How well do first-principles methods describe zircon-type TmPO4?

### C66
| source | value | notes |
|---|---|---|
| HSE06 | 23.3 GPa | calculated |
| PBE+D3 | 21.2 GPa | calculated |
| AM05 | 22.2 GPa | calculated |
| MS2 | 23 GPa | calculated |
| BEEF-vdW | 21.4 GPa | calculated |
| LDA | 23.1 GPa | calculated |
| vdW-DF2 | 22.1 GPa | calculated |
| HSEsol | 23 GPa | calculated |
| r2SCAN | 23.3 GPa | calculated |
| PBE | 22.4 GPa | calculated |
| PBE0 | 23.2 GPa | calculated |
| rev-vdW-DF2 | 21.2 GPa | calculated |
| PBEsol | 22.3 GPa | calculated |
| revPBE+D3 | 20.1 GPa | calculated |
| lab | 16 GPa | zircon, earlier measurement |

### Lattice constant a
| source | value | notes |
|---|---|---|
| PBE0 | 6.821 Å | calculated |
| BEEF-vdW | 6.899 Å | calculated |
| HSE06 | 6.823 Å | calculated |
| LDA | 6.718 Å | calculated |
| HSE06+D3 | 6.762 Å | calculated |
| B3LYP | 6.866 Å | calculated |
| PBEsol | 6.8 Å | calculated |
| AM05 | 6.824 Å | calculated |
| r2SCAN | 6.802 Å | calculated |
| optB86b-vdW | 6.821 Å | calculated |
| HSEsol | 6.76 Å | calculated |
| r2SCAN+rVV10 | 6.775 Å | calculated |
| PBE | 6.887 Å | calculated |
| revPBE+D3 | 6.825 Å | calculated |
| lab | 6.829 Å | diffraction |

### Lattice constant c
| source | value | notes |
|---|---|---|
| B3LYP | 5.993 Å | calculated |
| PBE | 5.99 Å | calculated |
| BLYP | 6.046 Å | calculated |
| RPBE | 6.023 Å | calculated |
| BEEF-vdW | 6.008 Å | calculated |
| HSE06 | 5.939 Å | calculated |
| PBE+D3 | 5.974 Å | calculated |
| optB88-vdW | 5.999 Å | calculated |
| LDA | 5.886 Å | calculated |
| rVV10 | 6.043 Å | calculated |
| LAK | 5.981 Å | calculated |
| r2SCAN | 5.947 Å | calculated |
| revTPSS | 5.957 Å | calculated |
| PBEsol | 5.932 Å | calculated |
| lab | 5.98 Å | zircon, powder XRD |
| lab | 5.986 Å | tetragonal |

### Highest zone-center phonon (calculated without LO-TO splitting)
| source | value | notes |
|---|---|---|
| PBE | 1020 cm⁻¹ | calculated |
| revPBE+D3 | 1038 cm⁻¹ | calculated |
| AM05 | 1050 cm⁻¹ | calculated |
| r2SCAN | 1069 cm⁻¹ | calculated |
| vdW-DF-cx | 1044 cm⁻¹ | calculated |
| LDA | 1076 cm⁻¹ | calculated |
| PBE0 | 1083 cm⁻¹ | calculated |
| SCAN | 1073 cm⁻¹ | calculated |
| optB86b-vdW | 1037 cm⁻¹ | calculated |
| r2SCAN+D3 | 1076 cm⁻¹ | calculated |
| r2SCAN+rVV10 | 1075 cm⁻¹ | calculated |
| PBEsol | 1048 cm⁻¹ | calculated |
| HSE06 | 1083 cm⁻¹ | calculated |
| BEEF-vdW | 1018 cm⁻¹ | calculated |
| lab | 1061 cm⁻¹ | 295 K, micro-Raman |

### Young's modulus
| source | value | notes |
|---|---|---|
| PBE | 175 GPa | calculated |
| optB88-vdW | 187 GPa | calculated |
| r2SCAN | 198 GPa | calculated |
| HSE06 | 191 GPa | calculated |
| vdW-DF2 | 176 GPa | calculated |
| PBEsol | 189 GPa | calculated |
| BLYP | 172 GPa | calculated |
| rev-vdW-DF2 | 187 GPa | calculated |
| B3LYP | 187 GPa | calculated |
| PBE0 | 191 GPa | calculated |
| LDA | 205 GPa | calculated |
| BEEF-vdW | 174 GPa | calculated |
| PBE+D3 | 184 GPa | calculated |
| r2SCAN0 | 205 GPa | calculated |
| lab | 162 GPa | polycrystal, 98% dense |

### Bulk modulus
| source | value | notes |
|---|---|---|
| HSE06+D3 | 169 GPa | calculated |
| HSE06 | 156 GPa | calculated |
| PBEsol | 159 GPa | calculated |
| AM05, Reuss's bound, as under hydrostatic pressure | 147 GPa | calculated |
| revTPSS, Reuss's bound, as under hydrostatic pressure | 146 GPa | calculated |
| revPBE, Reuss's bound, as under hydrostatic pressure | 122 GPa | calculated |
| PBE | 142 GPa | calculated |
| LDA | 178 GPa | calculated |
| vdW-DF2 | 142 GPa | calculated |
| r2SCAN | 164 GPa | calculated |
| r2SCAN+rVV10 | 171 GPa | calculated |
| PBE0 | 157 GPa | calculated |
| PBEsol, Reuss's bound at 300 K, on the crystal relaxed again in that | 148 GPa | calculated |
| HSEsol | 169 GPa | calculated |
| lab | 135 GPa | zircon, high-pressure powder XRD |
| lab | 144 GPa | zircon, 300 K, high-pressure XRD |

### Poisson's ratio
| source | value | notes |
|---|---|---|
| HSE06 | 0.296 | calculated |
| PBE0 | 0.296 | calculated |
| PBEsol | 0.302 | calculated |
| r2SCAN | 0.3 | calculated |
| RPBE | 0.286 | calculated |
| r2SCAN0 | 0.3 | calculated |
| PBE | 0.295 | calculated |
| r2SCANh | 0.3 | calculated |
| LDA | 0.309 | calculated |
| vdW-DF3-opt2 | 0.303 | calculated |
| rev-vdW-DF2 | 0.302 | calculated |
| BLYP | 0.288 | calculated |
| revTPSS | 0.301 | calculated |
| rVV10 | 0.303 | calculated |
| lab | 0.303 | polycrystal, 98% dense |

### Volume
| source | value | notes |
|---|---|---|
| AM05 | 11.51 Å³/atom | calculated |
| SCAN | 11.34 Å³/atom | calculated |
| r2SCAN+D4 | 11.38 Å³/atom | calculated |
| PBEsol | 11.43 Å³/atom | calculated |
| vdW-DF3-opt2 | 11.55 Å³/atom | calculated |
| MS2 | 11.41 Å³/atom | calculated |
| PBE0 | 11.51 Å³/atom | calculated |
| PBEsol, at 300 K with vibrations, on the crystal relaxed again in that | 11.52 Å³/atom | calculated |
| PBE | 11.84 Å³/atom | calculated |
| r2SCAN | 11.47 Å³/atom | calculated |
| r2SCAN, at 300 K with vibrations | 11.56 Å³/atom | calculated |
| r2SCAN+rVV10 | 11.36 Å³/atom | calculated |
| HSE06 | 11.52 Å³/atom | calculated |
| vdW-DF-cx | 11.51 Å³/atom | calculated |
| lab | 11.62 Å³/atom | diffraction |

### Formation energy
| source | value | notes |
|---|---|---|
| PBE+D3 | -3.113 eV/atom | calculated |
| SCAN | -3.347 eV/atom | calculated |
| vdW-DF2 | -3.201 eV/atom | calculated |
| LDA | -3.449 eV/atom | calculated |
| revPBE | -2.864 eV/atom | calculated |
| HSE06 | -3.206 eV/atom | calculated |
| r2SCAN | -3.347 eV/atom | calculated |
| PBE | -3.035 eV/atom | calculated |
| r2SCANh | -3.374 eV/atom | calculated |
| HSEsol | -3.314 eV/atom | calculated |
| PBEsol | -3.153 eV/atom | calculated |
| PBE0 | -3.221 eV/atom | calculated |
| HSE06+D3 | -3.291 eV/atom | calculated |
| BLYP | -3.076 eV/atom | calculated |
| lab | -1965 kJ/mol, or -3.394 eV/atom | formation enthalpy, powder, 298.15 K, oxide-melt solution calorimetry |

### C44
| source | value | notes |
|---|---|---|
| r2SCAN0 | 91.5 GPa | calculated |
| PBE0 | 84.8 GPa | calculated |
| AM05 | 81.1 GPa | calculated |
| revTPSS | 81.3 GPa | calculated |
| BLYP | 75 GPa | calculated |
| HSE06 | 84.4 GPa | calculated |
| r2SCAN+rVV10 | 89.5 GPa | calculated |
| rev-vdW-DF2 | 82.5 GPa | calculated |
| r2SCAN | 87.6 GPa | calculated |
| LDA | 87.8 GPa | calculated |
| B3LYP | 82.2 GPa | calculated |
| PBEsol | 82.4 GPa | calculated |
| PBE | 77.2 GPa | calculated |
| revPBE+D3 | 81.7 GPa | calculated |
| lab | 67 GPa | zircon, earlier measurement |